First-principles data

PET-OMat-S (machine-learned potential) gives ZnHg$_{2}$Cd$_{2}$Se$_{5}$ (Imm2) a lowest optical phonon at the zone centre (negative if imaginary) of 22.73 cm⁻¹.
PBE+D3(BJ) predicts that SnPt2S6 (P-31m) (+1% biaxial strain in the (0001) plane) has a lowest optical phonon at the zone centre (negative if imaginary) of 82.18 cm⁻¹.
DFT-PBEsol predicts that In5Cl9 (R-3c) (+2.4% biaxial strain in the (0001) plane) has a mean electron mass of 0.61 electron masses.
DFT-PBEsol predicts that AlB$_{3}$N$_{3}$P (Cm) (+3% biaxial strain in the (001) plane) has a lattice constant a of 12.58 Å, a lattice constant b of 2.871 Å, a lattice constant c of 4.851 Å, a density of 2.657 g/cm³, a mean distance to the nearest neighbour of 1.585 Å and a shortest distance from N to its first shell of neighbours of 1.396 Å.
DFT (r2SCAN) predicts that Sb$_{4}$CoNi$_{3}$O$_{12}$ (P$\bar{1}$) has a largest spin moment on one atom of 2.620 μB.
MACE-MPA-0 (machine-learned potential) gives Mo$_{2}$NbTaP$_{4}$ (Amm2) (remark: without LO-TO splitting) a top optical phonon of 262 cm⁻¹.
rVV10 gives Mn$_{2}$Ge$_{2}$Se$_{2}$TeS (Pm) (remark: not the ground state) a density of 5.141 g/cm³, a mean distance to the nearest neighbour of 2.638 Å, a lattice constant a of 4.030 Å, a lattice constant b of 3.952 Å, a lattice constant c of 11.62 Å and a β of the conventional cell of 91.01 °.
DFT (r2SCAN) predicts that natisite-type lithium titanosilicate (+1.5% biaxial strain in the (001) plane, other dimensions held) has a mean electron mass of 2.49 electron masses.
In experiments on unstrained BP (F-43m), the volume is 11.68 Å³/atom (diffraction). DFT (LDA) gives zinc-blende boron monophosphide (+1.2% biaxial strain in the (110) plane) a volume of 11.6 Å³ per atom.
rSCAN predicts that Bi$_{3}$AlIn$_{2}$ (P3m1) (on the lattice of In2AlSb3) has a calculated band gap of 0.00 eV.
DFT-PBEsol predicts that quartz-type germanium(IV) oxide (+0.75% uniaxial strain along [1-100]) (remark: doubtful) has a hole mass (harmonic mean over directions) of 5.834 m_e.
PET-OMAD-S (machine-learned potential) gives AlGaYN$_{3}$ (C2/m) a lowest optical phonon at the zone centre (negative if imaginary) of -28.36 cm⁻¹.
PBE+D3(BJ) predicts that Ge2CO2 (I-4m2) (-0.5% biaxial strain in the (001) plane) has a lattice constant a of 3.115 Å, a lattice constant c of 12.50 Å, a density of 5.182 g/cm³, a mean distance to the nearest neighbour of 1.843 Å, a shortest distance from Ge to its first shell of neighbours of 1.820 Å and a longest distance from Ge to its first shell of neighbours of 1.938 Å.
DFT-PBEsol predicts that W10GeSi5 (Fmm2) (+3.6% uniaxial strain along [010], other dimensions held) has a calculated band gap of 0.00 eV.
DFT-PBE predicts that ZrSiC2 (R3m) has a mean electron mass of 0.50 electron masses.
HSE06@PBE gives K2GeF6 (P-3m1) (+1.5% uniaxial strain along [0001], other dimensions held) a calculated band gap of 8.43 eV.
Experiment gives unstrained PbI2 (P-3m1) an electronic permittivity of 6.1 (in the basal plane, infrared reflectivity) and a refractive index of 2.7. PBE+D3(BJ) predicts that 2H-plumbous iodide (-2.25% biaxial strain in the (0001) plane, other dimensions held) has a lowest optical phonon at the zone centre (negative if imaginary) of 66.00 cm⁻¹, a mean electronic relative permittivity of 6.643 and a long-wavelength refractive index (mean over directions) of 2.577.
DFT (LDA) gives CuScO2 (P4/mmm) a density of states within about 0.2 eV of the Fermi level of 0.288 states/eV per atom and a mean Fermi velocity of 5.506 10⁵ m/s.
SevenNet-l3i5+D3(BJ) (machine-learned potential) gives SnHf$_{2}$GeO$_{8}$ (Immm) (remark: without LO-TO splitting) a top optical phonon of 772 cm⁻¹.
DFT (LDA) predicts that Zn$_{3}$Ge$_{2}$ (P4/mbm) (at 4 GPa) has a calculated band gap of 0.00 eV.
DFT (r2SCAN) predicts that a sheet of MoVS$_{2}$Se$_{2}$ (remark: doubtful) has a work function of 4.89 eV.
PBE+SOC gives Si2GeO6 (C2) (remark: doubtful) a hole mass (harmonic mean over directions) of 3.443 m_e.
DFT (r2SCAN) predicts that ZnCdSe$_{2}$ (P3m1) has a shear modulus (Hill average) of 20.35 GPa, a Young's modulus (Hill average) of 54.51 GPa, an elastic constant C11 of 81.92 GPa, an elastic constant C12 of 43.73 GPa and an elastic constant C13 of 37.95 GPa.
DFT-PBE gives In$_{4}$As$_{3}$N (P$\bar{4}$3m) a volume of 25.5 Å³ per atom.